Calculated properties

1. monoclinic AgCuCr₂O₄ [C2/m, no. 12], +2.25% shear deformation between [100] and [010]: DFT-PBEsol maximum atom-resolved spin moment 2.362 Bohr magnetons, E_strain 0.452 meV atom⁻¹
2. monoclinic ZnCr₂O₂Se₂ [Cm, no. 8], FM ordering: DFT-PBEsol maximum atom-resolved spin moment 2.498 Bohr magnetons
3. orthorhombic CrSBr [Pmmn, no. 59], FM ordering: DFT (LDA) maximum atom-resolved spin moment 2.665 Bohr magnetons; vs observed: CrSBr (orthorhombic FeOCl-type, Pmmn): ordered moment = 3.09 μB (for Cr, 1.8 K, neutron powder diffraction)
4. monoclinic Ag₂FeSiO₄ [Pc, no. 7]: DFT (r2SCAN) maximum atom-resolved spin moment 3.690 Bohr magnetons
5. rhombohedral NiF₃ [R-3c, no. 167]: WC maximum atom-resolved spin moment 0.805 Bohr magnetons
6. NaTiMn2F10 [Fdd2]: DFT (r2SCAN) maximum atom-resolved spin moment 4.200 Bohr magnetons
7. Sr3MnIrO6 [R-3c]: PBE+U maximum atom-resolved spin moment 4.510 Bohr magnetons
8. rhombohedral Na₃GdBr₆ [R3, no. 146], -0.75% uniaxial deformation along [0001]: HSEsol maximum atom-resolved spin moment 6.870 Bohr magnetons
9. triclinic Rb₂CrI₆O₁₈ [P-1, no. 2]: PBE+U maximum atom-resolved spin moment 2.170 Bohr magnetons
10. monoclinic KCu₂NiF₇ [C2/c, no. 15]: DFT (r2SCAN) maximum atom-resolved spin moment 1.780 Bohr magnetons
11. tetragonal Y₅Co₁₅C₄ [P4/mmm, no. 123]: DFT-PBE maximum atom-resolved spin moment 1.130 Bohr magnetons
12. monoclinic Cd₂MnZnTe₄ [Cm, no. 8]: r2SCAN0 maximum atom-resolved spin moment 4.529 Bohr magnetons
13. trigonal VSnS₂Se₂ [P3m1, no. 156]: rev-vdW-DF2 maximum atom-resolved spin moment 1.123 Bohr magnetons
14. monoclinic La₂NiSnO₆ [P2₁/c, no. 14], +1% (001) biaxial strain: DFT (r2SCAN) maximum atom-resolved spin moment 1.658 Bohr magnetons
15. spinel CuGa₂O₄: vdW-DF-cx (remark: not the ground state) maximum atom-resolved spin moment 0.545 Bohr magnetons
16. tetragonal LiMnPO₄ [I-4, no. 82]: PBE+U maximum atom-resolved spin moment 4.056 Bohr magnetons; vs observed: LiMnPO4 (olivine, Pnma): ordered moment = 4.29 μB (for Mn)